DFT results

Fe<sub>2</sub>MnB<sub>2</sub> (P4/mbm) by DFT (r2SCAN) → magnetization M 1.40 μB per atom
RuAuF<sub>6</sub> (R-3) by TM → magnetization M 0.38 μB per atom
VBr<sub>3</sub> (C2/m), FM spin arrangement by DFT (LDA) → magnetization M 0.50 μB per atom
CaScMn<sub>2</sub>Ge<sub>2</sub> (P-3m1) by DFT (r2SCAN) → magnetization M 1.23 μB per atom
Heusler FeCo<sub>2</sub>Ge, +2% biaxial strain in (001), no Poisson relaxation by DFT (r2SCAN) → magnetization M 1.50 μB per atom; vs experiment: unstrained FeCo2Ge (Fm-3m): net moment 1.44 μB/atom
Ni<sub>7</sub>Cd (Fm-3m) by DFT (r2SCAN) → magnetization M 0.53 μB per atom
CaCrRh<sub>2</sub> (P4/mmm), pressure: 3 GPa by PBEsol+SOC → magnetization M 0.51 μB per atom
Au3Ni4 (C2/m), spins ferromagnetic by TM → magnetization M 0.30 μB per atom
Mn<sub>2</sub>FePtNi<sub>8</sub> (Cm), +1.6% biaxial strain in (100), no Poisson relaxation by hybrid DFT (HSE06) → magnetization M 1.44 μB per atom
URhAl (P-62m) by DFT (r2SCAN) → magnetization M 0.73 μB per atom; vs experiment: net moment 0.35 μB/atom (at 2 K, by magnetometry, on a single crystal)
Nb2MnTe4 (C2/m), spins 120° spiral by hybrid DFT (HSE06) → magnetization M 0.02 μB per atom
MnPtGe (P6<sub>3</sub>/mmc) by DFT (LDA) → magnetization M 1.03 μB per atom; vs experiment: MnPtGe (P-62c): saturation moment per atom 1.1 μB (powder, 1.8 K, SQUID magnetometry)
Mn<sub>2</sub>Co<sub>3</sub>GaS<sub>8</sub> (R-3m) by DFT-PBEsol (remark: not the ground state) → magnetization M 0.64 μB per atom
GdHgGa (P6<sub>3</sub>/mmc) by SCAN+rVV10 → magnetization M 2.52 μB per atom
MnCo2Ge (Fm-3m), -2% biaxial strain in the (111) plane by TM → magnetization M 1.25 μB per atom; vs experiment: unstrained MnCo2Ge (L21, Fm-3m): saturation moment per atom 1.28 μB (spontaneous magnetisation at 4.2 or 5 K)
ZrCo<sub>5</sub> (Cmmm) by DFT-PBEsol → magnetization M 0.90 μB per atom
IrCo<sub>6</sub>Pt<sub>5</sub> (Cmmm) by DFT (r2SCAN) → magnetization M 1.27 μB per atom
Cu<sub>2</sub>GaVS<sub>4</sub> (I-4) by hybrid DFT (HSE06) → magnetization M 0.25 μB per atom
CrAu<sub>2</sub> (Pnma) by DFT-PBEsol → magnetization M 0.00 μB per atom
Pu<sub>4</sub>As<sub>3</sub>P (Pm-3m), +1% equibiaxial strain in (001) by DFT-PBEsol → magnetization M 2.49 μB per atom
CdI2-type FeBr<sub>2</sub>, FM configuration by r²SCAN+rVV10 → magnetization M 1.33 μB per atom; vs experiment: FeBr2 (P-3m1): saturation moment per atom 1.416 μB (in a saturating field, 4.2 K, magnetization above the metamagnetic transition at 3.15 T)
MgMnIrPt (F-43m) by DFT (LDA) (remark: not the ground state) → magnetization M 1.00 μB per atom
BaCoNi<sub>3</sub>O<sub>8</sub> (R-3m) by DFT (r2SCAN) → magnetization M 0.08 μB per atom
FePSe<sub>4</sub> (C2/m) by vdW-DF-C09 → magnetization M 0.17 μB per atom